Computed values

With GGA-PBE, we obtain for In₂TlGaTe₄ [I222] a V/N of 33.0 Å³/atom.
Experiment gives LiMnO2 (Pmmn) a volume of 9.23 Å³/atom (diffraction). With PET-OMat-S+D3(BJ) (machine-learned potential), we obtain for LiMnO2 [Pmmn] a V/N of 9.4 Å³/atom.
With MS2, we obtain for Co₂BeGa [Fm-3m] (on the lattice of Co2MnGa) a magnetization M of 0.00 μB per atom.
Calculations on HfCo₆Ge₃Si₃ [P-6m2] (-1.5% uniaxial strain along [11-20]) with GGA-PBEsol yield a V/N of 12.2 Å³/atom.
With GGA-PBE, we obtain for alpha-Zr (+1% biaxial strain in the (10-10) plane) a density of states within about 0.2 eV of the Fermi energy of 1.056 states/eV per atom, a Fermi velocity averaged over the Fermi surface of 3.227 10⁵ m/s, a strain energy per atom of 2.347 meV atom⁻¹ and a half-trace of the in-plane stress tensor (compression negative) of 1.622 GPa.
With GGA-PBEsol, we obtain for FeCoNi2 [Pmm2] (+1.2% biaxial strain in the (100) plane) a magnetization M of 1.38 μB per atom.
Measurements on ZrO2 (P21/c) find a volume of 11.74 Å³/atom (diffraction). Calculations on ZrO₂ [C2/m] with rigid-ion Morse (force field) yield a V/N of 15.1 Å³/atom.
Calculations on Mn2CoNiP2 [P21/m] (+1.5% shear strain between [001] and [010]) with GGA-PBEsol yield a mean nearest-neighbour (NN) spacing of 2.219 angstrom, a shortest Ni–neighbor distance in the first coordination shell of 2.171 angstrom and a maximum first-shell Ni–neighbour separation r_max of 2.734 angstrom.
With HSE06+D3(BJ)-ATM, we obtain for NaLaZr2O6 [P4/mmm] (at 16 GPa) a theoretical direct band gap of 4.971 eV.
With GGA-PBEsol, we obtain for Na₂CrO₄ [Cmcm] (remark: doubtful) a conduction-band effective mass of 3.91 m₀.
With GGA-PBE, we obtain for ordered Na₀.₅Li₀.₅C [Imm2] (+3% biaxial strain in the (010) plane) a V/N of 16.1 Å³/atom.
With GGA-PBEsol, we obtain for Ta₂WSi₆ [C222] an E_f of -0.50 eV/atom.
Calculations on ordered CdSe₀.₅Te₀.₅ [P3m1] (at 2 GPa) with LDA yield an a-axis length of 4.343 angstrom, a c-axis lattice parameter of 7.126 angstrom, a volumetric mass density of 6.154 g/cm³, a mean nearest-neighbour (NN) spacing of 2.623 angstrom, a shortest Te–neighbor distance in the first coordination shell of 2.716 angstrom and a maximum first-shell Te–neighbour separation r_max of 2.750 angstrom.
Calculations on TiMoN₂ [P-6m2] (+0.8% biaxial strain in the (0001) plane) with GGA-PBE yield a V/N of 10.1 Å³/atom.
Experimentally, unstrained PbTiO3 (I4/m) has a volume of 14.65 Å³/atom (293 K, diffraction). Calculations on pre-perovskite PbTiO₃ [I4/m] (+2.4% biaxial strain in the (001) plane) with SevenNet-l3i5 (machine-learned potential) yield a V/N of 15.9 Å³/atom.
Calculations on Ca₂MgV₂O₇ [Cmc2₁] with PBE+U yield an a-axis length of 18.95 angstrom, a b of 5.315 angstrom and a c-axis lattice parameter of 5.499 angstrom.